tetragonal Au$_5$YMg$_4$ in P4/mmm, #123, substitutional Al on the Mg site (next to 8 Au and 6 Mg), 1 out of 16 by GGA-PBEsol => substitution energy 0.3 eV
Cu8Sn in I4/mmm, (100) surface, 7.8 Å film by HSE (remark: doubtful) => density of states within about 0.2 eV of the Fermi level 0.255 states/eV per atom
tetragonal Pt$_3$YAs in I4mm, #107, (100)-oriented surface, film thickness 8.0 Å by r²SCAN => density of states within about 0.2 eV of the Fermi level 0.613 states/eV per atom
cubic W (tungsten) in Pm$\bar{3}$n, #223, substitutional La atom (12-fold site), 6.25% La-doped by HSE => density of states within about 0.4 eV of the Fermi level 0.542 states/eV per atom
tetragonal MoLa$_2$O$_6$ in I4$_1$/acd, #142, substitutional Na on the Mo site, 1 out of 4 by WC (remark: doubtful: it includes the strain energy of another functional's geometry) => substitution energy 10.8 eV
RaCoTeO6 in P312 by r²SCAN => lattice constant a 5.071 Å, lattice constant c 6.019 Å
Al5B2N7 in R3m, Si substituting for B (site 2 of 2), 12.5% Si by HSE => calculated widest gap near the Fermi level 2.979 eV, calculated gap between filled and empty levels 0.000 eV
hexagonal LuKO$_2$ in P6$_3$/mmc, #194, (11$\bar{2}$0)-oriented surface, film thickness 8.4 Å by r²SCAN => electron affinity 0.9 eV
trigonal Ni$_2$CoHf$_2$Si$_4$ in P3m1, #156, neutral Si self-interstitial, 36 atoms per supercell by r²SCAN => density of states within about 0.4 eV of the Fermi level 0.411 states/eV per atom
orthorhombic MgCaSb$_2$ in Pmmn, #59, (100)-oriented surface, film thickness 8.7 Å by HSE => calculated smallest direct gap 0.528 eV
cubic Co$_2$TiSi in Fm$\bar{3}$m, #225 by HSE (remark: doubtful: it includes the strain energy of another functional's geometry) => formation energy -0.8 eV/atom [observed: formation enthalpy -245.6 kJ/mol (powder, 298 K, high-temperature direct synthesis calorimetry)]
γ-molybdenum monocarbide in P$\bar{6}$m2, #187, substitutional Ca on the Mo site, 1 out of 18 by r²SCAN => density of states within about 0.4 eV of the Fermi level 0.353 states/eV per atom
SnLaSbO6 in P312, #149 by r²SCAN => volume 14 Å³/atom
CsSr2O6I in R3 by GGA-PBEsol (remark: doubtful: two programs disagree under PBEsol) => formation energy -1.8 eV/atom
orthorhombic Mo$_5$WNb$_6$ in Immm, #71 by LDA (remark: doubtful: it includes the strain energy of another functional's geometry) => formation energy -0.1 eV/atom
IrFeB, film, in (100) orientation,, film thickness ~8 Å, plane indexed on the ordered lattice, Co replacing the outermost Fe atoms by HSE => density of states within about 0.2 eV of the Fermi level 0.304 states/eV per atom, spin polarisation near the Fermi level -5.74 %, largest spin moment on one atom 3.213 μB
monoclinic Li$_2$TeS$_3$ in P2$_1$/c, #14, (001)-oriented surface, film thickness 7.7 Å by N12-SX => calculated band gap 1.9 eV [observed: bulk Li2TeS3 (P21/c): optical gap 1.95 eV (at an unstated temperature, from the optical absorption spectrum)]
tetragonal AgAuZrHf in P4mm, #99, (110)-oriented surface, film thickness 9.8 Å by SCAN+rVV10 => work function 4.4 eV
tetragonal BiSn$_2$Ga$_2$ in P4/mbm, #127, (100)-oriented surface, film thickness 8.6 Å by PET-OMAD-S (machine-learned potential) => surface energy 0.4 J/m2
tetragonal Al$_4$Ag in I4/mmm, #139, (101)-oriented surface, film thickness 8.5 Å by GGA-PBEsol => work function 4.0 eV
MnCoGa in I4mm, (110) surface, 4.2 Å film by GGA-PBEsol => magnetic moment 1.4 μB/atom
Nb2RuAl3, (10-10) film, about 13 Å thick (on the ordered crystal's own axes), with Ti for the outermost Al by HISS+SOC => density of states within about 0.2 eV of the Fermi level 0.437 states/eV per atom
monoclinic HfPbTl$_2$Se$_4$ in C2/c, #15 by HSE => calculated widest gap near the Fermi level 1.102 eV, calculated gap between filled and empty levels 1.102 eV
ScAlTa2O8 in P2/m, Hg substituting for Al, 1 in 4 by r²SCAN => lattice constant a 4.723 Å, lattice constant b 3.073 Å, lattice constant c 9.449 Å, mean distance from the doped site to its 6 nearest neighbours 2.209 Å, change in volume per atom 3.150 %
monoclinic Ge$_2$Si$_3$ in C2/c, #15, (110)-oriented surface, film thickness: 14.0 Å, termination: H by MS-PBEl => electron affinity 3.4 eV
zinc blende beryllium sulfide by HSE => calculated widest gap near the Fermi level 4.063 eV, calculated gap between filled and empty levels 4.063 eV [observed: band gap 5.5 eV]
orthorhombic CaO$_3$ in Aea2, #41 by PBEsol+D3(BJ) => calculated smallest direct gap 2.415 eV
Mg2Y3 in P4/mmm by GGA-PBEsol => density of states within about 0.2 eV of the Fermi level 1.305 states/eV per atom, shear modulus (Hill average) 21.87 GPa, Young's modulus (Hill average) 55.97 GPa, elastic constant C11 58.46 GPa, elastic constant C12 33.85 GPa, elastic constant C13 36.73 GPa
Rh$_5$V$_4$, film, in (100) orientation,, thickness ≈ 8 Å, indexed as {110} in the underlying cubic cell, Ru substituted for the outermost Rh by HSE12 => work function 3.8 eV
FePd3 in I4/mmm, (100) surface, 7.7 Å film by PBEsol+DMFT => largest lasting moment of a d shell in the paramagnet 3.070 μB, largest instantaneous moment of a d shell 3.155 μB
α-NbO2 in I41/a, neutral Nb vacancy (site 1 of 2), 48-atom cell, O-rich by LDA (remark: doubtful: it includes the strain energy of another functional's geometry) => formation energy -4.9 eV
tetragonal AgPd$_2$Mg in P4/mmm, #123, substitutional Au on the Pd site, 1 out of 16 by r²SCAN => lattice constant a 4.138 Å, lattice constant c 3.709 Å, mean distance from the doped site to its 12 nearest neighbours 2.846 Å, change in volume per atom 0.421 %